DFT results

According to GGA-PBE, 6H-silicon carbide (started as P63mc (form 2)) has a ΔE relative to P63mc (form 1) of -0.02 meV atom⁻¹. According to GGA-PBEsol, a freestanding sheet of indium gallium sulfide (InGaS2) has an electron band mass of 0.21 mₑ. At the MACE-MPA-0 (machine-learned potential) level, cubic perovskite lanthanum scandate shows an energy relative to the P2/m phase of 25.55 meV atom⁻¹. According to GGA-PBEsol, chromium molybdenum nitride (CrMoN2) (P-6m2) (remark: not the ground state) has a net magnetic moment μ of 0.27 μ_B/atom. According to r²SCAN+D4, indium gallium oxide (InGaO3) (C2/m) (remark: doubtful: it includes the strain energy of another functional's geometry) has a ΔHf of -1.91 eV atom⁻¹. According to GGA-PBEsol, potassium zinc phosphide (K4ZnP2) (R-3m) (remark: doubtful) has a mean high-frequency relative permittivity of 4.730. According to GGA-PBE, TiSn3S8 (R-3m) (remark: doubtful: it includes the strain energy of another functional's geometry) has a ΔHf of -0.54 eV atom⁻¹. According to PET-OMAD-S (machine-learned potential), potassium sodium aluminum telluride (KNaAl2Te4) (I422) (-3% uniaxial strain along [001]) has a total energy per atom referenced to zero strain of 5.350 meV atom⁻¹ and a tension-positive uniaxial stress of -1.947 GPa. At the DFT-LDA level, scandium indium gallium oxide (ScInGa2O6) (R3) (-1.5% biaxial strain in the (0001) plane, other dimensions held) shows a calculated band-gap energy of 3.24 eV. According to HSE06@PBE, cadmium platinum chloride (CdPtCl6) (R-3m) has a calculated lowest direct band-gap energy E_dir of 3.126 eV. In the lab, Tl3SbS3 (R3m) shows a highest zone-centre phonon of 326 cm⁻¹ (powder, 77 K, infrared absorption). According to r²SCAN, Tl3SbS3 (R3m) (remark: without LO-TO splitting) has a highest optical phonon frequency at Γ of 323 cm-1. At the GGA-PBE level, zirconium titanium oxide (ZrTi3O8) (C222) shows a ΔHf of -3.15 eV atom⁻¹. At the r²SCAN level, a sheet of MoReS3Se (remark: doubtful) shows a work function φ of 4.19 eV. At the GGA-PBEsol level, magnesium zinc selenide (MgZnSe2) (P3m1) (+1.6% biaxial strain in the (0001) plane) shows a strain along the (0001) plane normal of -1.223 %. According to PBE+D3(BJ), VMoS3Se (P3m1) has a density of states N(E) averaged over approximately EF ± 0.2 eV of 0.249 states/eV per atom, a spin polarisation near the Fermi level of -28.97 % and a max. atomic spin moment ms of 0.647 μ_B. According to GGA-PBE, indium gallium nitride (In3GaN4) (P63mc) has a V/N of 14.9 Å^3/atom. Measurements on Sr2CuTeO6 (I4/m) find a volume of 12.49 Å³/atom (diffraction). According to MACE-MPA-0 (machine-learned potential), double perovskite strontium copper tellurate has a V/N of 13.1 Å^3/atom. At the GGA-PBEsol level, Ti3MoCN3 (Amm2) shows a density of states N(E) averaged over approximately EF ± 0.2 eV of 0.343 states/eV per atom. According to MACE-MPA-0 (machine-learned potential), strontium zirconium osmium oxide (Sr2ZrOsO6) (P4/mmm) has a V/N of 13.8 Å^3/atom. Measurements on Ga0.75Al0.25As (alloy, F-43m) find a band gap of 1.81 eV (film, 300 K, direct, reflectivity). According to GW (G₀W₀@PBE), gallium aluminum arsenide (Ga3AlAs4) (P3m1) (+3.6% uniaxial strain along [0001]) has a calculated lowest direct band-gap energy E_dir of 1.097 eV. At the r²SCAN level, Ga6N3P2As (P3m1) (-2.4% biaxial strain in the (0001) plane) shows a density of states N(E) averaged over approximately EF ± 0.4 eV of 0.065 states/eV per atom, a total energy per atom referenced to zero strain of 14.62 meV atom⁻¹ and an average in-plane stress (tensile positive) of -6.243 GPa. According to revTPSS, intermetallic AgAu4Al (P-6m2) has a density of states N(E) averaged over approximately EF ± 0.2 eV of 0.281 states/eV per atom. At the SevenNet-l3i5 (machine-learned potential) level, In4PAs2Sb (R3m) (+2% biaxial strain in the (0001) plane) shows a total energy per atom referenced to zero strain of 6.400 meV atom⁻¹ and an average in-plane stress (tensile positive) of 1.641 GPa. When ZrO2 (tetragonal, P42/nmc) is measured, the smallest direct gap is 5.87 eV (film, nanostructure, 5 nm layers in Al2O3 nanolaminate, Al2O3 absorption subtracted, optical transmission and reflection). According to HSE06@PBE, tetragonal zirconia (-1.2% biaxial strain in the (110) plane) has a calculated lowest direct band-gap energy E_dir of 6.085 eV. As measured, Ga3AlN4 (alloy, P63mc) has a band gap of 3.95 eV (film, 106 nm, 300 K, spectroscopic ellipsometry). At the GW (G₀W₀@PBE) level, gallium aluminum nitride (Ga3AlN4) (P3m1) (+2% uniaxial strain along [0001], other dimensions held) shows a calculated band-gap energy of 3.09 eV. According to DFT-LDA, magnesium orthosilicate (P-3m1) (-1% uniaxial strain along [0001]) has a harmonic mean of the directional hole effective masses of 3.174 mₑ, a total energy per atom referenced to zero strain of 1.119 meV atom⁻¹ and a tension-positive uniaxial stress of -3.325 GPa. According to GGA-PBE, CdMg4S4Te (R3m) (+2% biaxial strain in the (0001) plane) has a strain along the (0001) plane normal of -1.581 %. According to GGA-PBE, ReMn3Zn4 (P4/mmm) has a net magnetic moment μ of 1.20 μ_B/atom. According to MACE-MPA-0+D3(BJ) (machine-learned potential), CuSbPI (P3m1) has a C11 of 44.85 GPa, a C12 of 32.64 GPa, a C13 of 9.89 GPa, a C33 of 39.31 GPa and a C44 of 2.46 GPa. At the SevenNet-0 (machine-learned potential) level, orthorhombic MgSiN2 (Pna21) (-1% uniaxial strain along [100]) shows a V/N of 10.8 Å^3/atom. According to DFT-LDA, lead magnesium sulfide (PbMgS2) (R3m) (at 4 GPa) has a volume change of -7.635 %. When GeSe (Pnma) is measured, the smallest direct gap is 1.15 eV (single crystal, room-temperature absorption). According to GW (G₀W₀@PBEsol), alpha-GeSe (Pnma) has a calculated lowest direct band-gap energy E_dir of 1.238 eV.